Computed values

| compound | space group | system | theory | remark | result | lab value |
|---|---|---|---|---|---|---|
| orthorhombic Sn$_{2}$HgCdCu$_{4}$Te$_{8}$ | Amm2 | pressure: 8 GPa | hybrid DFT (HSE06) | - | calculated E$_{gap}$ 0.64 eV | - |
| monoclinic ordered In$_{0.2}$Ga$_{0.8}$N | Cm | pressure: 1.5 GPa | DFT (r2SCAN) | - | calculated E$_{gap}$ 1.43 eV | In0.2Ga0.8N (alloy, P63mc): band gap 2.58 eV (film, 51 nm, band-edge photoluminescence peak) |
| trigonal In$_{2}$PtCo$_{2}$Pd | P3m1 | - | PBEsol+DMFT | doubtful: the cells may differ in a second way, such as a distortion that only some of them made, so their differences needn't come from the stated change | largest persistent d-electron local moment in the paramagnet 1.294 μB; max. instantaneous d moment 1.728 μB; m*/m$_{band}$ 4.427 | - |
| monoclinic Co$_{6}$Hf$_{4}$CdMg$_{3}$ | Pm | - | MS1 | - | calculated E$_{gap}$ 0.00 eV | - |
| tetragonal Ru$_{4}$W$_{4}$Ta | I4/mmm | - | hybrid DFT (HSE06) | - | calculated E$_{gap}$ 0.00 eV | - |
| orthorhombic FeLa$_{3}$O$_{6}$ | Cmc2$_{1}$ | - | PBE+U | - | maximum local spin moment 4.160 μB | - |
| rhombohedral LaBa$_{2}$SbO$_{6}$ | R$\bar{3}$ | biaxial ε$_{∥}$ = -1%, (0001) plane | DFT (PBEsol) | - | electron effective mass 0.63 m_e | - |
| rhombohedral ordered Hg$_{0.6}$Zn$_{0.4}$S | R3m | +2% equibiaxial strain in (11$\bar{2}$0), other strain components zero | optPBE-vdW | - | ΔE vs. the undeformed cell 7.007 meV atom⁻¹; mean in-plane normal stress in the tension-positive convention 2.354 GPa | - |
| hexagonal PdMn$_{5}$ | P$\bar{6}$2m | - | DFT (PBEsol) | - | second-order elastic constant C$_{33}$ 535.4 GPa; second-order elastic constant C$_{44}$ 132.3 GPa; Hill-averaged Poisson ratio 0.323; aggregate compressional wave velocity V$_{P}$ 6.843 km s⁻¹; polycrystalline shear wave velocity 3.499 km s⁻¹; Debye temperature (elastic) 524.8 K | - |
| LuInH4F2 | I4/mmm | - | SevenNet-l3i5 (machine-learned potential) | - | E$_{form}$ -1.12 eV per atom | - |
| triclinic C$_{6}$H$_{16}$O$_{14}$ | P$\bar{1}$ | pressure: 2 GPa | r2SCAN+D3(BJ) | - | electron effective mass 0.67 m_e | - |
| rhombohedral CoGaF$_{6}$ | R$\bar{3}$ | ε_[0001] = +0.75%, uniaxial | DFT (r2SCAN) | - | spin polarization near the Fermi level -100 %; maximum local spin moment 3.247 μB; ΔE vs. the undeformed cell 0.220 meV atom⁻¹; uniaxial stress (tension positive) 0.727 GPa | - |
| cubic Pt | Fm$\bar{3}$m | - | GFN1-xTB (tight binding) | - | V/N 17.3 A^3/atom | volume 15.08 Å³/atom (diffraction) |
| ScCrIr6 | P4/mmm | - | DFT (PBEsol) | without LO-TO splitting | top zone-centre optical mode 293 1/cm | - |
| ScAgZnAl | F-43m | - | DFT (PBEsol) | - | bulk modulus K 101 GPa | - |
| NbW2Se6 | Cm | - | optB88-vdW | - | calculated E$_{gap}$ 0.00 eV | - |
| PbLaAgSe3 | P21/m | - | DFT (PBEsol) | - | strong-absorption onset (α = 10 μm⁻¹) 2.035 eV; power reflection coefficient at 589 nm 40.86 %; n(589 nm) 4.462; optical extinction coefficient at a wavelength of 589 nm 0.587; n(193 nm) 1.424; optical extinction coefficient at a wavelength of 193 nm 1.864 | - |
| B2 AlRh | - | biaxial ε$_{∥}$ = -2%, (110) plane | PET-MAD-S 1.6 (machine-learned potential) | - | ΔE vs. the undeformed cell 12.72 meV atom⁻¹; mean in-plane normal stress in the tension-positive convention -8.095 GPa | - |
| tetragonal Ni$_{5}$PdFeMn | P4/mmm | - | PET-OMat-S (machine-learned potential) | - | E$_{form}$ -0.09 eV per atom | - |
| tetragonal Mo$_{8}$Ti | I4/mmm | - | SG4 | - | V/N 15.4 A^3/atom | - |
| tetragonal PdIr | I4$_{1}$/amd | cell parameters taken from IrNi | DFT (PBEsol) | - | calculated E$_{gap}$ 0.00 eV | - |
| orthorhombic FeV | Imma | - | SevenNet-0 (machine-learned potential) | - | E$_{form}$ -0.21 eV per atom | - |
| trigonal ordered Cs$_{1.5}$Rb$_{1.5}$Bi | P3m1 | biaxial ε$_{∥}$ = -0.8%, (0001) plane | hybrid DFT (HSE06) | - | unit-cell parameter a 6.504 Å; c-axis length 12.00 Å; mass density 4.054 g/cc; mean nearest-neighbor separation 3.862 Å; minimum distance from Cs to its nearest neighbors 3.955 Å; d$_{max}$ from Cs to its first coordination shell 4.288 Å | - |
| trigonal Ti$_{3}$S$_{2}$Se$_{4}$ | P3m1 | - | rev-vdW-DF2 | - | E$_{form}$ -1.26 eV per atom | - |